First-principles data

α-uranyl oxide [#164] by DFT-r2SCAN -> computed VBM–CBM gap 1.98 eV; vs experimental value: UO3 (P-3m1): band gap 2.26 eV (film, UV-vis spectroscopy)
Be2Zr [#65] by OFR2 -> computed VBM–CBM gap 0.00 eV
Al3CuLa3Pd2 [#189] by BLYP -> computed VBM–CBM gap 0.00 eV
Ag2Cl3Rb [#71] by HSEsol -> computed VBM–CBM gap 2.79 eV
In5IrRh4 [#123] by DFT-HSE06 -> computed VBM–CBM gap 0.00 eV
LiNbIrAl [F-43m], (110) surface, 6.5 Å film by vdW-DF-C09 -> computed VBM–CBM gap 0.00 eV
Cd3CsLiO4(0 1 0) slab [#8], 5.6 Å film by DFT-HSE06 -> computed VBM–CBM gap 2.18 eV
Cs2F4V(0 0 1) slab [#139], 14.6 Å film by DFT-HSE06 (remark: not the ground state) -> computed VBM–CBM gap 1.75 eV
Ni4Pt4Ru4Ta3Ti [#71] by DFT-PBEsol -> computed VBM–CBM gap 0.00 eV
IrNi5(0 1 0) slab [#8], 3.8 Å film by DFT-HSE06 -> computed VBM–CBM gap 0.00 eV
P2SSbSc4 [#65] by vdW-DF3-opt2 -> computed VBM–CBM gap 0.00 eV
MoPt2S12Sn2W [#5] by PBE0 -> computed VBM–CBM gap 1.13 eV
CaRhZn(0 1 0) slab [#62], 8.7 Å film by DFT (LDA) -> computed VBM–CBM gap 0.00 eV
PdTiZr(1 0 0) slab [#107], 7.9 Å film by optPBE-vdW -> computed VBM–CBM gap 0.00 eV
HgMg2Te5Zn2 [#44] by DFT-HSE06 -> computed VBM–CBM gap 1.76 eV
BaBi2O6 [Fddd], (010) surface, 6.1 Å film by DFT-HSE06 -> computed VBM–CBM gap 2.81 eV; vs experimental value: bulk BaBi2O6 (P-31m): optical gap 1.93 eV (diffuse reflectance)